DFT results

- AgAsS (Pnma, No. 62), (001)-oriented surface, 11.8 Å film: HLE17 work function Φ 5.86 eV
- YIrO4 (P21/c, No. 14), P dopant on an O site (site 1 of 4), 1 in 32: GGA-PBEsol electronic density of states near the Fermi level (within about 0.4 eV) 0.531 states/eV per atom
- Hf3S3Se2Te (Cm, No. 8), two-dimensional crystal, 1 layer: r²SCAN+D3(BJ) conduction band minimum below the vacuum level 4.87 eV
- WRh3Al2 (P4/mmm, No. 123), (110)-oriented surface, 12.1 Å film: GGA-PBEsol computed VBM–CBM gap 0.00 eV
- AgIn4 (I4/mmm), (110) surface, 4.6 Å film: r²SCAN work function Φ 4.07 eV
- RbVOI4 (C2/m, No. 12): r²SCAN+D3(BJ) volume per atom 32.6 Å^3/atom
- Fe4Pt2Pd2GaSi2Ge (I4mm, No. 107): LAK electronic density of states near the Fermi level (within about 0.4 eV) 0.538 states/eV per atom, degree of spin polarisation around EF -50.76 %, maximum local spin moment 2.599 μ_B
- post-perovskite magnesium metagermanate (Cmcm, No. 63), Fe dopant on a Ge site, 16.7% Fe: HSE06 (remark: doubtful: the run may have ended in a false, metastable or unconverged electronic or spin state) computed widest DOS gap near the Fermi level EF 3.316 eV, computed highest occupied to lowest unoccupied eigenvalue gap 3.316 eV, total spin moment per cell 2 μ_B, maximum local spin moment 1.883 μ_B; vs experimental value: undoped MgGeO3 (Pbca): optical gap 5.68 eV (polycrystal, 295 K, diffuse reflectance)
- α-PbO (P4/nmm), Ir substituting for Pb, 1 in 16: DD-r²SCANH computed widest DOS gap near the Fermi level EF 1.631 eV, computed highest occupied to lowest unoccupied eigenvalue gap 1.631 eV, total spin moment per cell 1 μ_B; vs experimental value: undoped PbO (litharge (α, tetragonal), P4/nmm): band gap 1.9 eV
- L21 TaCo2Al, Ni dopant on a Co site, 1 in 16: BEEF-vdW (remark: doubtful: it includes the strain energy of another functional's geometry) energy of substitution 0.27 eV
- Pd2AuGa2 (P4/mbm, No. 127), Zn dopant on an Au site, 1 in 6: GGA-PBEsol (remark: doubtful) electronic density of states near the Fermi level (within about 0.4 eV) 0.270 states/eV per atom
- Lu2BiO2 (I4/mmm, No. 139), (101)-oriented surface, 7.2 Å film: r²SCAN+D3(BJ)-ATM (remark: doubtful) work function Φ 2.86 eV